First-principles data

Crystal  Symmetry  Method  Electron effective mass [m0]  expt.
GeTeS  P2₁/c  r2SCAN+rVV10, without spin-orbit coupling, over all directions  0.94  -
lanthanum yttrium oxide La₃YO₆  Ia-3  r2SCAN, without spin-orbit coupling, over all directions  0.69  -
MgZnS2  P-4m2  r2SCAN, without spin-orbit coupling, over all directions  0.25  -
niobium molybdenum oxide Nb₂MoO₆  P4₂/mnm  r2SCAN+rVV10, without spin-orbit coupling, over all directions  1.02  -
Ba₃SrMg₂Si₄O₁₄  Cm  r2SCAN+rVV10  0.48  -
luzonite Ga₃AlAs₄  -  r2SCAN+rVV10, without spin-orbit coupling, over all directions  0.12  -
magnesium zinc oxide Mg₄ZnO₅  I4/m  r2SCAN, without spin-orbit coupling, over all directions  0.36  -
Mg5CdS6  C2/m  r2SCAN, without spin-orbit coupling, over all directions  0.38  -
ZnInGaO4  R3m  r2SCAN, without spin-orbit coupling, over all directions  0.23  ZnInGaO4 (R-3m): electron mass 0.2 m_e (Seebeck coefficient against carrier density)
CuTaO3  Cmcm  HSE06 with spin-orbit coupling where it matters, over all directions  0.55  -
Ge(TeO₃)₂  P2₁/c  r2SCAN, without spin-orbit coupling, over all directions  1.66  -
barium yttrium copper telluride BaYCuTe₃  Cmcm  r2SCAN+rVV10  0.51  -
Ba2MgSi2O7  P-421m  r2SCAN+rVV10  0.49  -
Bi(N₃)₃  P-1  r2SCAN+rVV10, without spin-orbit coupling, over all directions  1.21  -
K2ZnF4  I4/mmm  r2SCAN+rVV10  0.53  -
magnesium zirconium oxide MgZrO₃  R3c  r2SCAN+rVV10  2.12  -